Simulation summary

Calculations on orthorhombic Li2SiO3 (Cmc21) with HSE yield a theoretical smallest direct band-gap energy E_g,dir of 7.50 eV.

With r²SCAN, we obtain for FeSb2 (Pnnm) (no spin) a theoretical smallest direct band-gap energy E_g,dir of 0.41 eV. Experimentally, FeSb2 (marcasite, Pnnm) has a smallest direct gap of 0.13 eV (optical conductivity).

Calculations on monoclinic CuBeGaSe3 (Cm) with HSE yield a theoretical smallest direct band-gap energy E_g,dir of 1.79 eV and a theoretical SOC-corrected band gap of 1.77 eV.

With r²SCAN0, we obtain for BaBe2(PO4)2 (P-3m1) a theoretical smallest direct band-gap energy E_g,dir of 7.86 eV, a theoretical density of 3.53 g/cm^3 and a decomposition energy (negative if stable) of -63 meV/atom. In the lab, BaBe2(PO4)2 (minjiangite, P6/mmm) shows a density of 3.49 g/cm³ (single crystal, calculated from X-ray cell).

Calculations on tetragonal CsLiZnTe2 (I-4m2) with HSE yield a theoretical smallest direct band-gap energy E_g,dir of 2.49 eV and a theoretical SOC-corrected band gap of 2.19 eV.

With HSE, we obtain for Sr2AsI (R-3m) a theoretical smallest direct band-gap energy E_g,dir of 2.27 eV.

With HSE, we obtain for tetragonal Mg2CoH5 (P4/nmm) a theoretical smallest direct band-gap energy E_g,dir of 2.61 eV.

Calculations on monoclinic Sr3FeO6 (P21/c) with HSE yield a theoretical smallest direct band-gap energy E_g,dir of 0.56 eV.

Calculations on tetragonal Ca4P2O (I4/mmm) with HSE yield a theoretical smallest direct band-gap energy E_g,dir of 2.30 eV.

With HSE, we obtain for cubic perovskite CsSnCl3 a theoretical smallest direct band-gap energy E_g,dir of 1.14 eV. As measured, CsSnCl3 (Pm-3m) has a band gap of 2.83 eV (cubic perovskite, powder, 300 K, UV-visible diffuse reflectance).

Calculations on cubic NiO (Fm-3m) with r²SCAN+U+rVV10 yield a theoretical smallest direct band-gap energy E_g,dir of 3.87 eV. When NiO (R-3m) is measured, the band gap is 4.0 eV (powder, O K-edge x-ray emission and absorption).

With r²SCAN+rVV10, we obtain for hexagonal ZnTe (P63mc) a theoretical smallest direct band-gap energy E_g,dir of 1.85 eV. In experiments on ZnTe (P63mc), the band gap is 2.3 eV (nanostructure, micro-photoluminescence of single nanowires at room temperature).

With HSE, we obtain for orthorhombic Sr(N3)2 (Fddd) a theoretical smallest direct band-gap energy E_g,dir of 5.00 eV.

Calculations on LiCaAs (Pnma) with HSE yield a theoretical smallest direct band-gap energy E_g,dir of 1.83 eV, a theoretical density of 3.29 g/cm^3 and a decomposition energy (negative if stable) of -81 meV/atom.

Calculations on trigonal MgSc6Si2S14 (P3) with HSE yield a theoretical smallest direct band-gap energy E_g,dir of 2.85 eV.

With r²SCAN+rVV10, we obtain for orthorhombic Hg2CdSe2S (Cmc21) a theoretical smallest direct band-gap energy E_g,dir of 0.09 eV.

With HSE, we obtain for orthorhombic LiSi3P3 (Pbam) a theoretical smallest direct band-gap energy E_g,dir of 2.21 eV.

Calculations on rhombohedral TlDyS2 (R-3m) with HSE (remark: 4f levels left out) yield a theoretical smallest direct band-gap energy E_g,dir of 3.20 eV.

Calculations on orthorhombic LiNb6Cl19 (Pmma) with HSE yield a theoretical smallest direct band-gap energy E_g,dir of 1.68 eV.

With HSE, we obtain for tetragonal ordered MgSe0.5S0.5 (P-4m2) a theoretical smallest direct band-gap energy E_g,dir of 3.83 eV.

Calculations on hexagonal CaAgBi (P63mc) with HSE yield a theoretical smallest direct band-gap energy E_g,dir of 0.17 eV.

Calculations on tetragonal LiYF4 with HSE yield a theoretical smallest direct band-gap energy E_g,dir of 10.34 eV. When it is measured, the optical gap is 10.7 eV (single crystal, reflection spectra).

Calculations on monoclinic Pb2SiSe4 (P21/c) with HSE yield a theoretical smallest direct band-gap energy E_g,dir of 2.21 eV.

Calculations on rock-salt GeTe with HSE yield a theoretical smallest direct band-gap energy E_g,dir of 0.42 eV.

Calculations on cubic PbPo (Fm-3m) with HSE yield a theoretical smallest direct band-gap energy E_g,dir of 0.70 eV.

With HSE, we obtain for Li2Cu5Si4O14 (P-1) a theoretical smallest direct band-gap energy E_g,dir of 4.13 eV, a theoretical density of 4.00 g/cm^3 and a decomposition energy (negative if stable) of 8 meV/atom.

Calculations on behoite (Be(OH)2) with HSE yield a theoretical smallest direct band-gap energy E_g,dir of 7.48 eV.

With HSE, we obtain for olivine-type Mg2SiS4 (Pnma) a theoretical smallest direct band-gap energy E_g,dir of 4.03 eV.

With HSE, we obtain for trigonal Eu2MgH6 (P-3m1) a theoretical smallest direct band-gap energy E_g,dir of 2.23 eV and a theoretical density of 5.30 g/cm^3.

Calculations on LiCrSnO4 (Imma) with HSE yield a theoretical smallest direct band-gap energy E_g,dir of 4.39 eV, a theoretical density of 5.13 g/cm^3 and a decomposition energy (negative if stable) of 23 meV/atom.

Calculations on orthorhombic Cs3CoCl5 (Pnma) with r²SCAN+U+rVV10 yield a theoretical smallest direct band-gap energy E_g,dir of 3.73 eV.

With HSE, we obtain for SnSbSe (C2/m) a theoretical smallest direct band-gap energy E_g,dir of 1.13 eV and a theoretical SOC-corrected band gap of 0.58 eV.